First-principles data

orthorhombic InAl3P2Sb2 in Cmm2 by HSE06 → calculated widest gap near the Fermi level 1.113 eV, calculated gap between filled and empty levels 1.113 eV
triclinic In3Al3PAs5 in P1, N replacing P (N_P), 1 out of 4 by DD-RSH-CAM → calculated widest gap near the Fermi level 1.064 eV, calculated gap between filled and empty levels 1.064 eV
trigonal indium gallium aluminum selenide InGa3Al4Se8 in P3m1, Pb replacing Ga (Pb_Ga) (site 3 of 3), 1 out of 9 by r2SCAN+rVV10 (remark: doubtful) → calculated widest gap near the Fermi level 0.827 eV
trigonal cesium manganese bismuth chloride CsMnBiCl6 in P312, neutral Bi self-interstitial (Bi_i), 27-atom supercell by r2SCAN → calculated widest gap near the Fermi level 1.534 eV, calculated gap between filled and empty levels 1.534 eV
trigonal zirconium titanium tin sulfide ZrTi2Sn2S10 in P3m1, neutral S vacancy defect (Vac_S) (site 7 of 10), 45-atom supercell by r2SCAN+rVV10 → calculated widest gap near the Fermi level 0.413 eV, calculated gap between filled and empty levels 0.413 eV
monoclinic gallium(III) sulfide, Hg replacing Ga (Hg_Ga) (site 1 of 2), 1 out of 16 by HSE06 → calculated widest gap near the Fermi level 2.186 eV, calculated gap between filled and empty levels 0.576 eV, net spin moment of the cell 1 μB, largest spin moment on one atom 0.447 μB; vs experiment: undoped Ga2S3 (Cc): band gap 3.2 eV
fergusonite lanthanum niobate in C2/c, Ge replacing Nb (Ge_Nb), 1 out of 4 by CAM-B3LYP (remark: doubtful: the cell isn't fully relaxed) → calculated widest gap near the Fermi level 5.746 eV, calculated gap between filled and empty levels 1.732 eV, net spin moment of the cell 1 μB, largest spin moment on one atom 0.368 μB; vs experiment: undoped LaNbO4 (monoclinic fergusonite, C2/c): band gap 4.35 eV (powder, UV-vis diffuse reflectance)
tetragonal magnesium orthotitanate in P4_122 by DD-PBE0 → calculated widest gap near the Fermi level 6.231 eV, calculated gap between filled and empty levels 6.231 eV
Sr3V2O8 in R-3m, In substituting for Sr (10-fold site), 1 in 6 by MS0 (remark: doubtful) → calculated widest gap near the Fermi level 1.523 eV; vs experiment: undoped Sr3V2O8 (rhombohedral, R-3m): optical gap 3.85 eV (fundamental absorption boundary, optical absorption)
orthorhombic Y3O4Br in Cmcm, Cl replacing Br (Cl_Br), 1 out of 4 by RS-DDH → calculated widest gap near the Fermi level 6.644 eV, calculated gap between filled and empty levels 6.644 eV
rhombohedral scandium fluoride in R-3c by MS1 → calculated widest gap near the Fermi level 7.190 eV, calculated gap between filled and empty levels 7.190 eV
orthorhombic ordered W0.25Mo0.75Se2 in Imm2, neutral Se vacancy defect (Vac_Se) (site 3 of 4), 24-atom supercell by HSE06 → calculated widest gap near the Fermi level 0.623 eV, calculated gap between filled and empty levels 0.623 eV
monoclinic Zn6STe5 in Pm, neutral Te vacancy defect (Vac_Te) (site 2 of 5), 24-atom supercell by DSH → calculated widest gap near the Fermi level 1.811 eV, calculated gap between filled and empty levels 1.811 eV
antiferrodistortive STO, Sc replacing Sr (Sc_Sr), 1 out of 8 by N12 → calculated widest gap near the Fermi level 2.233 eV, calculated gap between filled and empty levels 0.000 eV; vs experiment: undoped SrTiO3 (perovskite, I4/mcm): band gap 3.22 eV (single crystal, 8 K, photoluminescence)
tetragonal strontium copper oxide SrCu2O2 in I4_1/amd, Zr replacing Sr (Zr_Sr), 1 out of 6 by PBEsol (remark: doubtful: it relaxed to a cell whose proportions differ from the given one's by over 8%) → calculated widest gap near the Fermi level 0.344 eV, calculated gap between filled and empty levels 0.219 eV; vs experiment: SrCu2O2 (I41/amd): band gap 3.2 eV (p-type)
monoclinic calcium metavanadate in C2/m, Bi replacing vanadium (Bi_V), 1 out of 6 by HSE06 → calculated widest gap near the Fermi level 4.007 eV, calculated gap between filled and empty levels 4.007 eV